First-principles data

crystal & space group & case & functional & remark & result & experiment \\
\hline
HfNiGe & #216 & - & DFT-PBE & - & elastic constant C44 86.22 GPa; Poisson's ratio (Hill average) 0.261; longitudinal speed of sound in a polycrystal 5.007 km/s; transverse speed of sound in a polycrystal 2.849 km/s; elastic Debye temperature 367.9 K & - \\
RbYS2 & #166 & - & PET-OMAD-S (machine-learned potential) & - & elastic constant C44 26.82 GPa; Poisson's ratio (Hill average) 0.245; longitudinal speed of sound in a polycrystal 4.638 km/s; transverse speed of sound in a polycrystal 2.694 km/s; elastic Debye temperature 298.9 K & - \\
NaYSe2 & #166 & - & PET-OMAD-S (machine-learned potential) & - & elastic constant C44 21.74 GPa; Poisson's ratio (Hill average) 0.234; longitudinal speed of sound in a polycrystal 3.987 km/s; transverse speed of sound in a polycrystal 2.348 km/s; elastic Debye temperature 265.1 K & - \\
NaCl-type scandium monoselenide & - & - & DFT-r2SCAN & - & elastic constant C44 26.50 GPa; Drude plasma energy (mean over directions) 6.023 eV; resistivity times mean free path, ρλ (mean over directions) 9.532 10⁻¹⁶ Ω m²; Poisson's ratio (Hill average) 0.283; longitudinal speed of sound in a polycrystal 5.414 km/s; transverse speed of sound in a polycrystal 2.977 km/s & - \\
magnesium metagermanate ilmenite & - & at 4 GPa & PET-OMAD-S (machine-learned potential) & - & elastic constant C44 89.34 GPa; Poisson's ratio (Hill average) 0.277; longitudinal speed of sound in a polycrystal 8.046 km/s; transverse speed of sound in a polycrystal 4.466 km/s; elastic Debye temperature 697.4 K & MgGeO3 (ilmenite structure, R-3) at ambient pressure: longitudinal speed of sound 7.97 km/s (polycrystal), transverse speed of sound 4.21 km/s (polycrystal) \\
BaZn2Si2 & I4/mmm & - & PET-OMAD-S (machine-learned potential) & - & elastic constant C44 59.44 GPa; Poisson's ratio (Hill average) 0.223; longitudinal speed of sound in a polycrystal 4.819 km/s; transverse speed of sound in a polycrystal 2.876 km/s; elastic Debye temperature 350.3 K & - \\
Ga2PAs & #166 & on the lattice of Al2PAs & GFN1-xTB (tight binding) & - & elastic constant C44 62.23 GPa; Poisson's ratio (Hill average) 0.349; longitudinal speed of sound in a polycrystal 5.436 km/s; transverse speed of sound in a polycrystal 2.619 km/s; elastic Debye temperature 342.2 K & - \\
Mo2SiP & P-6m2 & - & PET-MAD-S 1.6 (machine-learned potential) & - & elastic constant C44 188.4 GPa; Poisson's ratio (Hill average) 0.179; longitudinal speed of sound in a polycrystal 7.592 km/s; transverse speed of sound in a polycrystal 4.748 km/s; elastic Debye temperature 637.5 K & - \\
RhPtCuAl3 & P4mm & - & PET-OMat-S (machine-learned potential) & doubtful: the cell is unstable against strain in DFT & elastic constant C44 89.61 GPa; Poisson's ratio (Hill average) 0.388 & - \\
InAl2P2As & #119 & - & PET-OMat-S+D3(BJ) (machine-learned potential) & - & elastic constant C44 49.65 GPa; Poisson's ratio (Hill average) 0.287; Vickers hardness (empirical estimate) 5.648 GPa; longitudinal speed of sound in a polycrystal 5.802 km/s; transverse speed of sound in a polycrystal 3.169 km/s; elastic Debye temperature 371.5 K & - \\
AgCd & Pm-3m & - & DFT-PBEsol & - & elastic constant C44 58.62 GPa; Poisson's ratio (Hill average) 0.399 & - \\
NbTa2C3 & #164 & - & PET-OMat-S (machine-learned potential) & - & elastic constant C44 210.8 GPa; Poisson's ratio (Hill average) 0.260; longitudinal speed of sound in a polycrystal 6.679 km/s; transverse speed of sound in a polycrystal 3.804 km/s; elastic Debye temperature 561.0 K & - \\
Cu2O & Pn-3m & - & DFT-PBEsol & - & elastic constant C44 4.76 GPa; Poisson's ratio (Hill average) 0.478; longitudinal speed of sound in a polycrystal 4.686 km/s; transverse speed of sound in a polycrystal 0.954 km/s; elastic Debye temperature 139.3 K & C44 12.1 GPa (pulse-echo), Poisson's ratio 0.454 (single crystal, ultrasonic), longitudinal speed of sound 4.5 km/s (single crystal), Debye temperature 188 K (cuprite, 298 K) \\
Heusler NbNi2Ga & - & - & DFT-PBEsol & - & elastic constant C44 88.30 GPa; Poisson's ratio (Hill average) 0.400 & - \\
Pt2Cu3 & P-3m1 & - & EAM (force field) & - & elastic constant C44 10.29 GPa; Poisson's ratio (Hill average) 0.470 & - \\
L12 TiZn3 & #221 & - & DFT-PBEsol & - & elastic constant C44 86.09 GPa; Poisson's ratio (Hill average) 0.311; longitudinal speed of sound in a polycrystal 5.067 km/s; transverse speed of sound in a polycrystal 2.655 km/s; elastic Debye temperature 364.0 K & - \\